Computed values

At the DFT-PBE level, 2H-CuInO₂ ((11-20)-plane biaxial strain: +0.8%) shows a lattice strain perpendicular to the (11-20) planes of -0.764 %.

At the DFT-PBEsol level, KNaSe (space group No. 216) shows a volume of 31.7 A^3/atom. As measured, KNaSe (Pnma) has a volume of 28.00 Å³/atom (diffraction).

At the DFT-PBEsol level, In₂Ga₃Sb₅ (space group No. 160) (remark: doubtful) shows a DOS within ~0.2 eV of EF of 0.028 states/eV per atom.

According to DFT-PBEsol, Y₃Sc₂In₃N₈ (space group No. 8) has a direction-averaged hole mass mh (harmonic mean) of 0.507 mₑ.

According to PBE+D3(BJ), WMoS2Se2 (space group Pm) has a calculated Eg^dir of 1.170 eV. Experimentally, WMoS2Se2 (alloy, P63/mmc) has an optical gap of 1.74 eV (nanostructure, UV-Vis absorbance).

According to PET-OMAD-S (machine-learned potential), Cs3LuBr6 (space group Fm-3m) has a lowest ω_opt(Γ) (< 0 if imaginary) of -50.93 cm⁻¹.

At the DFT (LDA) level, CoNi₃Si₂ (space group No. 11) shows a DOS within ~0.4 eV of EF of 0.489 states/eV per atom.

According to DFT-PBEsol, HfZrTi2O8 (space group Pmm2) (at 7.5 GPa) has a lattice parameter a of 3.429 Å, a b of 3.458 Å, a lattice parameter c of 10.06 Å, a density of 6.869 g/cm3 and an average nearest-neighbor distance of 1.975 Å.

At the DFT-PBEsol level, Al₄Ga₃P₅As₂ (space group No. 160) shows an E_f of -0.47 eV atom⁻¹.

According to DFT-r2SCAN, NbSiC₂ (space group No. 186) (remark: doubtful: it includes the strain energy of another functional's geometry) has an E_f of 0.03 eV atom⁻¹.

According to DFT-PBEsol, BiFeO₃ (space group No. 160) has a DOS within ~0.2 eV of EF of 0.564 states/eV per atom, a DOS spin polarization near EF of -58.54 % and a largest local spin magnetic moment μ_spin of 2.699 μB. Experimentally, BiFeO3 (R3c) has an ordered moment of 3.9 μB (for Fe, give or take 0.2, including the spin that spreads onto neighbouring oxygen, at 5 K, by inelastic neutron scattering, on a single crystal).

According to DFT-PBEsol, Pb2ZrNbO6 (space group Fm-3m) has a DOS within ~0.2 eV of EF of 0.373 states/eV per atom.

According to DFT-r2SCAN, SnBi (space group R-3m) has a DOS within ~0.2 eV of EF of 0.567 states/eV per atom, an average vF of 12.38 10⁵ m/s and a relative total energy (Cmce phase taken as zero) of 116.0 meV/atom.

According to LAK, ScB₄N₅ (space group No. 160) has a direction-averaged hole mass mh (harmonic mean) of 0.701 mₑ.

According to DFT-PBEsol, a sheet of VSeTe (+0.5% biaxial strain in its plane) has a net magnetization of 0.33 Bohr magnetons per atom.

At the rev-vdW-DF2 level, Ge2ScGaTe5 (space group P3m1) shows a lattice parameter a of 4.102 Å, a lattice parameter c of 17.27 Å, a density of 5.924 g/cm3 and an average nearest-neighbor distance of 2.840 Å.

According to DFT-PBEsol, K3Sb2Cl9 (space group P321) (-1.5% biaxial strain in the (0001) plane) has a direction-averaged hole mass mh (harmonic mean) of 0.819 mₑ, an E_strain of 0.756 meV/atom and an avg. in-plane stress (+ = tension) of -0.185 GPa.

At the DFT (LDA) level, CaMoS₂Cl (space group No. 119) shows a DOS within ~0.2 eV of EF of 0.566 states/eV per atom.

At the rigid-ion Morse (force field) level, tetragonal perovskite BaTiO₃ (+1.5% biaxial (100) strain at constant perpendicular cell length) (remark: doubtful) shows an E_strain of 6.112 meV/atom and an avg. in-plane stress (+ = tension) of 4.888 GPa.

At the PBE0+D3(BJ)-ATM level, HfPdSi (space group No. 62) (at 5 GPa) shows a calculated energy band gap of 0.00 eV.

At the PBE+U level, K₂Mn₃PdO₆ (space group No. 166) shows a net magnetization of 0.75 Bohr magnetons per atom.

At the RPBE level, Cu₃N (space group No. 182) (remark: doubtful: it includes the strain energy of another functional's geometry) shows an E_f of 0.49 eV atom⁻¹. In the lab, Cu3N (Pm-3m) shows a formation enthalpy of 75 kJ/mol (298 K).

According to DFT-PBE, CdPbTe2 (space group P3m1) has a volume of 41.7 A^3/atom.

At the PBE+D3(BJ) level, Hf₃Ta₂Se₈Te₂ (space group No. 156) shows a DOS within ~0.4 eV of EF of 0.382 states/eV per atom.